DFT results

When tetragonal MgZr2Al [P4/mmm] is calculated with EAM (force field), the volume is 21.3 Å³/atom. When orthorhombic BaSrZnGe [Amm2] is calculated with r²SCAN+D3(BJ)-ATM+SOC, the volume is 31.9 Å³/atom. When orthorhombic Hf2Nb2CN [Cmmm] is calculated with r²SCAN+SOC, the volume is 14.8 Å³/atom. When tetragonal ScAl2N3 [I-4m2] (under uniaxial strain of -2.25% in the [100] direction) is calculated with PET-OMat-S (machine-learned potential), the volume is 11.8 Å³/atom. When GaAlN2 [P3m1] (-2.4% biaxial strain in the (10-10) plane) is calculated with BEEF-vdW, the volume is 10.9 Å³/atom. We ran r2SCAN on monoclinic Ba2V3O9 [P2_1] (-0.5% isotropic strain within the (001) plane) and found that its volume is 14.8 Å³/atom. In experiments on unstrained Ba2V3O9 (P21), the volume is 14.70 Å³/atom (diffraction). We ran PET-MAD-S 1.6+D3(BJ) (machine-learned potential) on AgAlTe2 [I-42d] (at 2 GPa) and found that its volume is 29.0 Å³/atom. Measurements on AgAlTe2 (I-42d) at ambient pressure find a volume of 29.31 Å³/atom (diffraction). We ran PBEsol on GaAlPAs [R3m] and found that its volume is 21.5 Å³/atom. We ran HSE06 on tetragonal HfRuCuSi2 [I-4m2] and found that its volume is 14.5 Å³/atom. We ran r²SCAN+SOC on monoclinic InGa3N3As [Cm] and found that its volume is 15.0 Å³/atom. We ran r²SCAN+SOC on Ta2Al [I4/mmm] and found that its volume is 17.3 Å³/atom. When RuB2-type osmium diboride is calculated with HSE06, the volume is 9.0 Å³/atom. As measured, OsB2 (Pmmn) has a volume of 9.18 Å³/atom (diffraction). We ran r2SCAN on orthorhombic Cs4Na2Li2TeSe3 [Fmm2] and found that its volume is 33.4 Å³/atom. We ran PET-OMat-S (machine-learned potential) on monoclinic Mo2WRuCN [C2] and found that its volume is 12.2 Å³/atom. When ScBiSb2Se2Te4 [Pm] is calculated with PET-MAD-S 1.6+D3(BJ) (machine-learned potential), the volume is 30.6 Å³/atom. When ε-tricobalt nitride is calculated with PBEsol, the volume is 9.2 Å³/atom. We ran PET-MAD-S 1.6 (machine-learned potential) on tetragonal MgZr3 [I4/mmm] (-1.5% isotropic strain within the (001) plane) and found that its volume is 22.7 Å³/atom. When tetragonal Rh2AgGa3 [P4/mmm] is calculated with PBEsol, the volume is 14.4 Å³/atom. We ran PBEsol on monoclinic PdPt3Te4 [C2/m] and found that its volume is 21.3 Å³/atom. When Heusler MgNi2In is calculated with PET-OMat-S (machine-learned potential), the volume is 14.7 Å³/atom. We ran HSE06 on orthorhombic La2Pt4ZnAg3 [C222] (-1% isotropic strain within the (100) plane) and found that its volume is 20.4 Å³/atom. When AlNbO4 [P2/c] (-2% biaxial strain in the (100) plane) is calculated with r2SCAN, the volume is 9.8 Å³/atom. When cubic Nb2MoPt [Fm-3m] is calculated with PBEsol, the volume is 16.4 Å³/atom. When hexagonal Ag2Zn4AlSi [P-6m2] is calculated with r2SCAN, the volume is 16.5 Å³/atom.